DFT results

Sn3CdPb2S6 (space group C2/m) by HSEsol => cell volume per atom 24.1 Å3/atom
Ta7Ti (space group P4/mmm) by r²SCAN => cell volume per atom 17.9 Å3/atom
KRbI2O6 (space group Pm) by HSE06 => cell volume per atom 18.7 Å3/atom
InKSiGeO6 (space group C2) by LDA => cell volume per atom 12.5 Å3/atom
Si2S3O (space group C2) by PET-OMAD-S (machine-learned potential) => cell volume per atom 20.3 Å3/atom
Ga2SrS2Se2 (space group Cccm) by r²SCAN => cell volume per atom 25.6 Å3/atom
Pd2CuMg (space group P4/mmm) by PET-OMat-S (machine-learned potential) => cell volume per atom 14.6 Å3/atom
ZnSrBaN2 (space group I4mm) by r²SCAN => cell volume per atom 20.9 Å3/atom
spinel In2CaS4 by PBEsol => cell volume per atom 24.4 Å3/atom [measured: volume = 22.33 Å³/atom (diffraction)]
Ba2HfS4 (space group I4/mmm), -2.25% biaxial strain in the (001) plane by PBEsol => cell volume per atom 25.8 Å3/atom
SnScMg2 (space group P4/mmm), at 2 gigapascals by LDA => cell volume per atom 20.1 Å3/atom
CaC2N2Se2 (space group C2/c) by LDA => cell volume per atom 17.0 Å3/atom
Ag2ScSi2 (space group I4/mmm) by r²SCAN => cell volume per atom 17.4 Å3/atom
B3NP2 (space group Imm2) by AM05 => cell volume per atom 9.5 Å3/atom
AuNi2Pt3 (space group P4/mmm), at 10 gigapascals by r²SCAN (remark: doubtful) => cell volume per atom 13.7 Å3/atom
CaSrSi (space group P4_2/mmc) by r²SCAN => cell volume per atom 34.0 Å3/atom [measured: CaSrSi (Pnma): volume = 30.63 Å³/atom (diffraction)]
CsRbGe2F6 (space group Pm) by HSE06 => cell volume per atom 22.6 Å3/atom
B4PAsSb2 (space group R3m) by r²SCAN => cell volume per atom 15.4 Å3/atom
In3Al4P4As3 (space group R3m) by r²SCAN => cell volume per atom 23.7 Å3/atom
Sr2TiGeO6 (space group Fm-3m) by PBEsol => cell volume per atom 11.4 Å3/atom
CuCdY2 (space group P4/mmm) by PBEsol => cell volume per atom 22.8 Å3/atom
Al4InSbAs4 (space group Imm2), (001) plane strained biaxially by +1.5% by PBEsol => cell volume per atom 25.4 Å3/atom
MgCsSbBr6 (space group P312) by BEEF-vdW => cell volume per atom 41.1 Å3/atom
CaBaN4 (space group C2) by MS-PBEl => cell volume per atom 16.1 Å3/atom